First-principles data

trigonal Pb2FeSe2Te in P3m1, no. 156 by WC (remark: doubtful: it includes the strain energy of another functional's geometry) => enthalpy of formation -0.20 eV atom⁻¹
tetragonal Hf2Co4SiGe in P4/mmm, no. 123, 1/1 superlattice by RPBE => electronic density of states near the Fermi level (within about 0.4 eV) 0.759 states/eV per atom
monoclinic ordered GaSb0.75As0.25 in Cm, no. 8 by PBE => volume 28.4 A^3/atom
trigonal CoTe2 in P-3m1, no. 164 by PBEsol => volume 21.5 A^3/atom; vs measured: CoTe2 (Pnnm): volume 21.60 Å³/atom (diffraction)
SnSe2, ultrathin sheet, bilayer, parallel stacking, Se over Se by r2SCAN => computed direct band gap 1.315 eV
YInCl2, ultrathin sheet, 180°-twisted bilayer, Cl-on-Y stacking by PBE+D3(BJ) (remark: doubtful) => E_vac − E_F 4.58 eV
monoclinic AlGaAsSb in Pm, no. 6, 1/1 superlattice by PBE => enthalpy of formation -0.25 eV atom⁻¹
monoclinic Co2Ni2SiGe3 in Pm, no. 6, 1/1 superlattice by PBE => D_calc 7.604 g/cm^3, mean nearest-neighbor separation 2.328 angstrom, unit-cell parameter a 5.293 angstrom, cell parameter along the b axis 3.365 angstrom, lattice constant c 5.900 angstrom, β (conventional cell) 90.01 degrees
InSe, sheet, two layers, parallel, Se over Se by PBE+D3(BJ) => CBM depth below vacuum 4.53 eV
InGaSeTe, ultrathin sheet by PBE+D3(BJ) => unit-cell parameter a 4.037 angstrom, mean nearest-neighbor separation 2.639 angstrom, height difference Δz between the highest and lowest atoms 5.250 angstrom
rhombohedral HgZnSSe in R3m, no. 160 by PBEsol => enthalpy of formation -0.43 eV atom⁻¹
orthorhombic SrGaSi in Pmma, no. 51, 1/1 superlattice by r2SCAN => D_calc 4.323 g/cm^3, mean nearest-neighbor separation 2.701 angstrom, unit-cell parameter a 4.490 angstrom, cell parameter along the b axis 4.344 angstrom, lattice constant c 14.61 angstrom, mean interatomic distance between silicon and its 3 nearest neighbouring atoms 2.457 angstrom
MgSiS3, sheet, two layers, turned 180°, S over S by LDA => electronic density of states near the Fermi level (within about 0.2 eV) 0.323 states/eV per atom
rhombohedral Cu2TaNbO6 in R-3, no. 148, 1/1 superlattice by PBE (remark: doubtful) => harmonic average of the effective mass of holes over crystal directions 2.874 m_0
orthorhombic NbWRe2P4 in Pmm2, no. 25, 1/1 superlattice by PBEsol => mean interatomic distance between niobium and its 6 nearest neighbouring atoms 2.468 angstrom
GeBiSbTe4, ultrathin sheet, bilayer, parallel stacking, Te over Te by rev-vdW-DF2 (remark: doubtful) => E_vac − E_F 5.37 eV
orthorhombic V2NbCN2 in Amm2, no. 38 by LDA => electronic density of states near the Fermi level (within about 0.4 eV) 0.381 states/eV per atom
2H-CuAlO2 in P63/mmc, no. 194 by PW91 => electron effective mass 0.69 m_0
trigonal ordered Sc0.5In0.5N in P3m1, no. 156, 1/1 superlattice by PBE => electron effective mass 0.21 m_0
ordered In0.5Ga0.5S, ultrathin sheet, bilayer, 180° twist, S above a hollow site by LDA => computed direct band gap 1.299 eV
MoSe2, ultrathin sheet by rev-vdW-DF2 => enthalpy of formation -0.61 eV atom⁻¹
rhombohedral Pb3CdSe2S2 in R-3m, no. 166, 4/4 superlattice by PBE => electron effective mass 0.15 m_0
L12 Ni3Pt by PET-OMat-S (machine-learned potential) => volume 12.1 A^3/atom
Pt3Se4Te2, ultrathin sheet, bilayer, parallel stacking, Se over Se by PBE+D3(BJ) => unit-cell parameter a 3.857 angstrom, mean nearest-neighbor separation 2.580 angstrom, height difference Δz between the highest and lowest atoms 28.37 angstrom, distance between the centres of the two layers 15.82 angstrom